tetragonal Ga2Te5 (digallium pentatelluride) (space group I4/m, tetragonal) by DD-PBE0 -> calculated smallest valence-to-conduction band gap at the same k-point 1.443 eV [measured: Ga2Te5 (I4/m): smallest direct gap = 1.36 eV (film, optical absorption corrected for scattering)]
Ir4Tl4AlB (space group C2/m) by r2SCAN+D3(BJ) -> electronic density of states near the Fermi level (within about 0.2 eV) 0.347 states/eV per atom
rhombohedral KBa2TlI6 (space group R3, rhombohedral) by LDA -> calculated smallest valence-to-conduction band gap at the same k-point 3.738 eV
rhombohedral potassium metaniobate (space group R3m, rhombohedral), [11-20], [1-100] shear strain component = +3% by r2SCAN+D3(BJ)-ATM -> low-frequency dielectric constant 45.1 [measured: unstrained KNbO3 (Amm2): static permittivity = 700 (293 K, approximate value)]
cubic FeGa2 (space group Fm-3m, cubic) by HSE06 (remark: not the ground state; doubtful) -> calculated band gap 0.00 eV
Cs2SrMgBi2 (space group P-4m2) by HSE12 -> calculated smallest valence-to-conduction band gap at the same k-point 1.330 eV, reciprocal of the direction-averaged inverse hole effective mass 0.709 m_e, shear modulus (VRH average) 8.82 GPa, isotropic Young's modulus in the Voigt–Reuss–Hill (VRH) scheme 22.40 GPa, c11 32.53 GPa, c12 10.06 GPa
trigonal TaV3Ga2C2 (space group P3m1, trigonal) by PBEsol -> resistivity ρ at 300 K 22.3 uOhm cm
monoclinic YGe2 (space group P21/m, monoclinic) by HSE06 -> mean atomic volume 21.4 Å3/atom